Computed values

Crystal	Space group	System	Method	Calculated band gap [eV]	observed
Zn₃CdSe₄	P-43m, #215	lattice fixed to that of MgZn₃Se₄	hybrid DFT (HSE06)	2.16	Zn3CdSe4 (alloy, F-43m): band gap = 2.46 eV (film, 15 K, photoluminescence)
Zn₅Cd₃S₆Se₂	P3m1, #156	-	DFT (PBEsol)	0.77	-
InScY₂N₄	Pmmm, #47	P = 5 GPa	DFT (r2SCAN)	1.14	-
BaSrCa4P4	C2/m	-	AM05	1.62	-